Calculated properties

[PBEsol+SOC] tetragonal ScNbMnFe [P42/mmc], +4.5% biaxial strain in the (001) plane, other dimensions held: computed band gap = 0.00 eV
[r2SCAN+D3(BJ)] triclinic C10H14MgN4O8 [P-1], at 3 GPa (remark: doubtful): harmonic mean of the directional hole effective masses = 3.720 m0
[SCAN] MgIn2O4 [Cmce]: mean atomic volume = 12.2 Å³/atom
[r²SCAN] BeZn5S4Te2 [R3]: median optical transition energy = 5.989 eV
[r2SCAN+SOC] orthorhombic Ru2CoAgAl6 [Amm2]: electronic density of states near the Fermi level (within about 0.2 eV) = 0.352 states/eV per atom
[LDA] orthorhombic Ir5Ni3 [Cmmm]: electronic density of states near the Fermi level (within about 0.2 eV) = 1.648 states/eV per atom
[PET-OMat-S (machine-learned potential)] rhombohedral Ga2Al5As4Sb3 [R3m] (remark: without LO-TO splitting): highest Γ-point phonon frequency = 359 cm^-1
[r²SCAN] β-TeO3, +4.5% shear strain between [1-100] and [11-20]: strain energy = 9.151 meV/atom, shearing stress = 5.643 GPa
[PBEsol] Hf4IrRh3As4 [P-43m]: mean atomic volume = 18.2 Å³/atom
[PBEsol] hexagonal Mo3GaC2 [P63/mmc], on the lattice of Cr3GaC2: C33 = 708.7 GPa, C44 = 307.6 GPa, Voigt-Reuss-Hill Poisson ratio ν_VRH = 0.342, polycrystalline longitudinal sound velocity = 8.680 km s⁻¹, isotropic aggregate V_S = 4.250 km s⁻¹, Debye temperature from elastic wave velocities = 659.0 K
[HSE06+D3] n-decane (C10H22), at 1 GPa: lattice parameter a = 3.941 Å, unit cell dimension b = 4.413 Å, cell parameter along the c axis = 13.20 Å, density = 1.071 g cm⁻³, avg. NN distance r_NN = 1.093 Å, d_min(H–first shell) = 1.090 Å; vs experiment: C10H22 (P-1): a = 4.174, b = 4.724, c = 13.507 Å (150 K, on the paper's own axes)
[HSE06+D3(BJ)] 2H-TaSe2: computed band gap = 0.00 eV; vs experiment: band gap 0 eV (a metal, no gap)
[r²SCAN] ZrSnSe4, two-dimensional structure, -0.5% biaxial strain in its plane: electron work function = 6.15 eV
[PBEsol] monoclinic Co3Ir2Si5 [C2/m]: mean atomic volume = 11.9 Å³/atom
[revTPSS] rhombohedral Ti2CoCuAl4 [R-3m]: electronic density of states near the Fermi level (within about 0.2 eV) = 0.805 states/eV per atom
[r2SCAN+rVV10] orthorhombic Nb2MoAs6 [C222]: computed band gap = 0.00 eV